DFT results

We ran LDA on a (100)-oriented tetragonal intermetallic VCoCu surface (space group I4mm) (7.5 Å slab) and found that its work function is 4.15 eV.
When a (001)-oriented orthorhombic Ti2NbCN2 surface (space group Immm) (18.3 Å slab) is calculated with PBE, the work function is 3.14 eV.
When a (100) film of TiSi (about 10 Å thick, with V for the outermost Si) is calculated with PBE, the work function is 3.68 eV.
We ran PBE+D3(BJ) on a sheet of HfTe2 (space group P-3m1) (5 layers) and found that its work function is 4.76 eV.
When a film with its surfaces parallel to the (110) planes of intermetallic NiFe (approximately 9 Å thick, {100} in cubic notation, with ruthenium replacing the outermost iron) is calculated with LDA (remark: doubtful), the work function is 4.97 eV.
We ran LDA on a two-dimensional structure of rhombohedral GeSb2Se4 (space group R3m) (2L) (remark: doubtful) and found that its work function is 5.62 eV.
We ran r2SCAN on the (110) surface of Mo (space group Im-3m) (13.4 Å film) and found that its work function is 4.59 eV. Experiment gives it a work function of 4.95 eV ((110) face).
We ran optB88-vdW on a (010)-oriented orthorhombic ordered Ta0.5Nb0.5As0.5P0.5 surface (space group Imm2) (6.9 Å slab) and found that its work function is 4.98 eV.
We ran LDA on a (001)-oriented monoclinic intermetallic PtNi3 surface (space group C2/m) (8.5 Å slab) and found that its work function is 5.37 eV.
We ran PBE on a (010)-oriented monoclinic ordered Sc0.5In0.5N surface (space group C2/m) (8.2 Å slab) and found that its work function is 4.21 eV.
We ran HSE06 on a film with its surfaces parallel to the (100) planes of HfSi (hafnium silicide) (about 14 Å thick, with zirconium in place of the outermost hafnium) (remark: doubtful: this k-mesh is coarse for a metal) and found that its work function is 2.52 eV.
We ran PBE on a (100)-oriented orthorhombic intermetallic TiNb surface (space group Cmmm) (8.2 Å slab) and found that its work function is 3.46 eV.
We ran PBE on a (11-20)-oriented trigonal intermetallic WMo2 surface (space group P-3m1) (4.5 Å slab) and found that its work function is 4.44 eV.
When a (111)-oriented L12 Cu3Pt surface (10.6 Å slab) is calculated with PBEsol (remark: doubtful: the k-mesh, or the interpolation on it, may be too coarse), the work function is 5.20 eV.
When a (110)-oriented monoclinic intermetallic TiMo surface (space group C2/m) (3.9 Å slab) is calculated with PBE, the work function is 3.63 eV.
We ran vdW-DF2 on a two-dimensional structure of orthorhombic NbMoSe4 (niobium molybdenum selenide) (space group Pmmn) (2L) and found that its work function is 5.88 eV.
When the (100) surface of FeNiB2 (space group Pmn21) (4.6 Å film) is calculated with PBEsol (remark: doubtful), the work function is 5.17 eV.
When a (110)-oriented tetragonal intermetallic FePt2Hg surface (space group P4/mmm) (6.1 Å slab) is calculated with PBE, the work function is 4.85 eV.
We ran r2SCAN on a (001)-oriented pyrite-type PdSe2 surface (9.4 Å slab) and found that its work function is 4.95 eV. In experiments on PdSe2 (puckered pentagonal layered, Pbca), the work function is 4.88 eV (film, 20 layers, Kelvin probe force microscopy).
We ran PW91 on a film with its surfaces parallel to the (001) planes of intermetallic CoPtNi (thickness ≈ 13 Å, indexed as {0001} in the underlying hexagonal cell) and found that its work function is 5.04 eV.
We ran PBE on the (110) surface of K (space group Im-3m) (3.7 Å film) (remark: doubtful: the k-mesh, or the interpolation on it, may be too coarse) and found that its work function is 2.46 eV. Experimentally, it has a work function of 2.39 eV (single crystal, (110) face).
We ran rev-vdW-DF2 on a two-dimensional structure of trigonal Ge2Al2S5 (space group P-3m1) (2L) (remark: doubtful) and found that its work function is 5.54 eV.
We ran LAK on a (100)-oriented surface of monoclinic KCu3S2 (potassium copper sulfide) (space group C2/m) (6.6 Å slab) and found that its work function is 3.18 eV.
We ran PBE on a (001)-oriented monoclinic intermetallic Co2Cu surface (space group P2/m) (12.1 Å slab) and found that its work function is 4.89 eV.
We ran PBEsol on the (111) surface of fluorite-type CoSi2 (space group Fm-3m) (12.3 Å film) and found that its work function is 5.06 eV. As measured, CoSi2 (Fm-3m) has a work function of 4.77 eV (photoemission in ultrahigh vacuum).
When a (001)-oriented B20 RhGe surface (space group P213) (7.3 Å slab) is calculated with r2SCAN, the work function is 4.60 eV.
We ran PBEsol on a (10-10)-oriented trigonal intermetallic W2Mo surface (space group P-3m1) (11.6 Å slab) and found that its work function is 4.39 eV.
When the (111) surface of Nb (space group Im-3m) (6.7 Å film) is calculated with optB88-vdW, the work function is 3.81 eV. As measured, the (111) surface of Nb (Im-3m) has a work function of 4.37 eV (single crystal, (111) face, recommended from several methods).
We ran PBE on Sb_Se in a sheet of PtSe2 (platinum selenide) (4.17% Sb-doped) (remark: doubtful) and found that its work function is 5.39 eV.
We ran PBEsol on a (010)-oriented C54 TiSi2 surface (10.3 Å slab) and found that its work function is 4.67 eV. Measurements on TiSi2 (Fddd) find a work function of 3.95 eV.
When a (0001)-oriented hexagonal intermetallic ScSn3 surface (space group P63/mmc) (8.4 Å slab) is calculated with PBEsol, the work function is 3.92 eV.
When a (010)-oriented surface of orthorhombic TaNb2C3 (tantalum niobium carbide) (space group Immm) (4.4 Å slab) is calculated with WC, the work function is 3.33 eV.